Calculations on trigonal AlIrPt (P3m1, no. 156) with DFT-PBEsol yield a heat of formation of -0.55 eV per atom.

With MACE-MPA-0 (machine-learned potential), we obtain for SnGeSi6 (R3m) a heat of formation of 0.07 eV per atom.

With SevenNet-0 (machine-learned potential), we obtain for tetragonal TlZnScC2 (P-4m2, no. 115) a heat of formation of 0.65 eV per atom.

With TPSS, we obtain for AuSb4 (C2/c) (remark: doubtful: it includes the strain energy of another functional's geometry) a heat of formation of 0.08 eV per atom.

Calculations on rhombohedral Si2CGe (R3m, no. 160) with PET-OMAD-S (machine-learned potential) yield a heat of formation of 0.29 eV per atom.

In experiments on HgTe (F-43m), the formation enthalpy is -7.6 kcal/mol, or -0.165 eV/atom (298 K). With r2SCAN+rVV10, we obtain for wurtzite HgTe (relaxed from Cmc2_1) a heat of formation of -0.15 eV per atom.

Calculations on tetragonal PbRuSrBaO6 (I-4, no. 82) with DFT-r2SCAN (remark: doubtful: it includes the strain energy of another functional's geometry) yield a heat of formation of -1.98 eV per atom.

Calculations on trigonal Pb2Si6CGe7 (P3m1, no. 156) with DFT-r2SCAN (remark: doubtful: it includes the strain energy of another functional's geometry) yield a heat of formation of 0.33 eV per atom.

Calculations on tetragonal Mn2NdCa3O8 (P4mm, no. 99) with PBE+U yield a heat of formation of -2.89 eV per atom.

Experimentally, SrO (Fm-3m) has a formation enthalpy of -592 kJ/mol (298 K, Kubaschewski thermochemical tables). Calculations on rock-salt SrO with MS2 (remark: doubtful: it includes the strain energy of another functional's geometry) yield a heat of formation of -2.76 eV per atom.

Calculations on cubic MoTiBa2O6 (Fm-3m, no. 225) with DFT-r2SCAN (remark: doubtful: it includes the strain energy of another functional's geometry) yield a heat of formation of -3.01 eV per atom.

Calculations on Pb5C3Ge2 (R3m) with TPSS (remark: doubtful: it includes the strain energy of another functional's geometry) yield a heat of formation of 1.06 eV per atom.

With DFT (LDA), we obtain for Ca2AgAuP2 (P-6m2) a heat of formation of -0.88 eV per atom.

Calculations on Pb2Ge5C (P3m1) with DFT-PBEsol yield a heat of formation of 0.66 eV per atom.

With DFT-PBE, we obtain for Ni3Fe3Sn2 (P-6m2) (remark: doubtful: it includes the strain energy of another functional's geometry) a heat of formation of -0.01 eV per atom.

With PBE+D3(BJ), we obtain for monoclinic AlGaO3 (Cm, no. 8) (remark: doubtful: it includes the strain energy of another functional's geometry) a heat of formation of -2.45 eV per atom.

Calculations on rhombohedral Hg2AsI (R3m, no. 160) with DFT-PBEsol yield a heat of formation of -0.13 eV per atom.

Calculations on Sn2ZrTiO6 (Fm-3m) with DFT-r2SCAN yield a heat of formation of -2.46 eV per atom.

With PET-MAD-S 1.6 (machine-learned potential), we obtain for trigonal Ru2HfN3 (P-3m1, no. 164) a heat of formation of -0.36 eV per atom.

Calculations on cubic PbMgK2O4 (F-43m, no. 216) with DFT-PBE yield a heat of formation of -1.32 eV per atom.

Calculations on cubic BiAuK2I6 (Fm-3m, no. 225) with PET-OMAD-S (machine-learned potential) yield a heat of formation of -0.83 eV per atom.

With PET-OMAD-S+D3(BJ) (machine-learned potential), we obtain for hexagonal InB5N6 (P-62m, no. 189) a heat of formation of -0.80 eV per atom.

Calculations on trigonal SnSi5C6 (P31m, no. 157) with PET-OMAD-S+D3(BJ) (machine-learned potential) yield a heat of formation of -0.11 eV per atom.

Calculations on hexagonal ordered InGa0.5Al0.5O3 (P-6m2, no. 187) with DFT-PBE yield a heat of formation of -1.99 eV per atom.

With DFT (LDA), we obtain for rhombohedral Sn2C3 (R3m, no. 160) (remark: doubtful: it includes the strain energy of another functional's geometry) a heat of formation of 1.24 eV per atom.

Calculations on delafossite CuLaO2 with DFT-r2SCAN yield a heat of formation of -2.48 eV per atom.

Calculations on tetragonal Mn2LaKO6 (P4/mmm, no. 123) (ferromagnetic) with DFT-PBEsol yield a heat of formation of -2.26 eV per atom.

Calculations on tetragonal BiO2 (P42/mnm, no. 136) (Imma input geometry) with DFT-PBEsol yield a heat of formation of -0.97 eV per atom.

As measured, ZrN (Fm-3m) has a formation enthalpy of -87 kcal/mol (298 K). Calculations on rock-salt ZrN with MACE-MPA-0 (machine-learned potential) yield a heat of formation of -1.74 eV per atom.

With DFT-PBEsol, we obtain for monoclinic PdPtCo2Si4 (Pm, no. 6) a heat of formation of -0.69 eV per atom.

With WC, we obtain for orthorhombic VPd4Si (Pmmn, no. 59) (remark: not the ground state; doubtful: it includes the strain energy of another functional's geometry) a heat of formation of -0.34 eV per atom.

With DFT-r2SCAN, we obtain for rhombohedral MoWTiC2 (R3m, no. 160) a heat of formation of -0.28 eV per atom.